Calculated properties

- NaAsS₂ (C2/c): DSH computed energy gap 2.05 eV; vs lab value: NaAsS2 (P21/c): band gap = 2.23 eV
- Sn₂Ag (Pnnm): WC computed energy gap 0.00 eV
- LaNa₂CsI₆ (R3): LDA+SOC computed energy gap 2.49 eV
- GaMg₅ (R32): HSE06 computed energy gap 0.00 eV
- Ir₂Ti₂Ba (I4/mmm): optB88-vdW computed energy gap 0.00 eV
- Zn₂Mg₃S₂SeTe₂ (Cm): HSE06 computed energy gap 2.30 eV
- BFCl₂ (Cmcm), under an applied pressure of 6 GPa: rSCAN computed energy gap 5.26 eV
- Cd₅SSe₂Te₂ (R3m), lattice fixed to that of Hg₅SSe₂Te₂: TASK computed energy gap 1.37 eV
- fluorite-type SrCl2 (Fm-3m), +2.4% biaxial strain in the (111) plane, other dimensions held: evGW0@r2SCAN computed energy gap 7.88 eV; vs lab value: unstrained SrCl2 (Fm-3m): band gap = 7.5 eV (Cl K and L2)
- Mg₂CaS₃ (Immm): ωB97X computed energy gap 8.94 eV
- CdZnTe₂ (P-4m2), superlattice, 4/4 stacking: HSE06 computed energy gap 1.76 eV
- zinc-blende BN, -1.5% axial strain along [111] at fixed cross-section: HSE06 computed energy gap 5.89 eV; vs lab value: unstrained BN (cubic, F-43m): band gap = 6.0 eV
- high-pressure clinoenstatite (MgSiO₃) (C2/c): HSE06 computed energy gap 6.66 eV; vs lab value: MgSiO3 (enstatite, Pbca): band gap = 8.8 eV (300 K, normal-incidence specular reflectance)
- Mg2HgZn2Se5 (R3m): HSE06 computed energy gap 1.55 eV
- BeCsBrCl₂ (Cc), uniaxial [100] strain of -1.2%: HSE06 computed energy gap 6.44 eV
- Pb₄MgSe₃S₂ (Immm): HSE06 computed energy gap 0.74 eV
- MoTiGe₂ (Imm2): HSE06 computed energy gap 0.00 eV
- Pb2OSe (I-42d): r²SCAN computed energy gap 0.34 eV
- InGa4As4Sb (Cm): r²SCAN computed energy gap 0.38 eV
- WNbS₃Te (P3m1): LDA computed energy gap 0.00 eV
- In₂ScYN₄ (P4mm): HSE06 computed energy gap 1.64 eV
- In₄Se₃S (R3m), uniaxial [11-20] strain of -0.5%: r2SCAN+D3(BJ) computed energy gap 0.95 eV
- SrAs₂O₆ (C2/m), lattice fixed to that of SrV₂O₆: TASK computed energy gap 3.21 eV
- CuRuNbHf (Pmmm): PBEsol+DMFT computed energy gap 0.00 eV